Computed values

crystal  space group  system  theory  remark  result  measured
half-Heusler yttrium platinum antimonide  -  -  DFT (PBEsol)  without LO-TO splitting  highest-frequency Γ mode without LO–TO splitting 186 1/cm  -
TiGa2  I4/mmm  -  DFT (PBE)  -  DOS within ~0.2 eV of EF 0.567 states/eV per atom; ⟨vF⟩ 4.428 10⁵ m/s  -
mercury difluoride  No. 225  uniaxial strain ε = -0.8% along [111]  HSE06@PBE  -  calculated min. direct gap 2.935 eV  -
tetragonal palladium difluoride  -  -  DFT (PBEsol)  without LO-TO splitting  highest-frequency Γ mode without LO–TO splitting 389 1/cm  -
zincblende magnesium selenide  -  -  DFT (PBEsol)  -  vt (polycrystal) 2.137 km s⁻¹; ΘD (elastic) 241.2 K  -
zinc-blende aluminum monophosphide  No. 216  uniaxial [111] strain of +2%, laterally clamped  GFN1-xTB (tight binding)  -  ΔE vs. the undeformed cell 3.404 meV/atom; tension-positive uniaxial stress 2.504 GPa  -
zinc-blende cadmium(II) selenide  -  biaxial ε∥ = +1%, (001) plane  RPBE  -  effective mass of electrons 0.06 m₀  CdSe (F-43m): electron mass 0.119 m_e (film, doped, 10.5 nm, 4.2 K, cyclotron resonance)
B1 silver monobromide  -  -  DFT (PBEsol)  -  cell volume per atom 22.8 Å^3/atom  volume 24.07 Å³/atom (diffraction)
γ-vanadium dihydride  No. 225  -  PET-OMAD-S (machine-learned potential)  without LO-TO splitting  highest-frequency Γ mode without LO–TO splitting 1391 1/cm  -
Li3In2  No. 166  -  DFT (PBEsol)  -  (ρλ)_c 22.80 10⁻¹⁶ Ω m²  -
InGaN2  P3m1  -  DFT (PBEsol)  -  ρ 6.586 g/cm^3; average distance from each atom to its closest neighbor 1.993 Å; unit-cell edge length a 3.354 Å; unit-cell parameter c 5.501 Å; average Ga-site bond length (4 nearest neighbors) 1.998 Å  -
ScGaN2  No. 156  -  DFT (PBEsol)  -  C33 192.7 GPa; C44 54.53 GPa; Voigt-Reuss-Hill Poisson ratio ν_VRH 0.335; polycrystalline P-wave velocity 7.110 km s⁻¹; vt (polycrystal) 3.541 km s⁻¹; ΘD (elastic) 506.3 K  -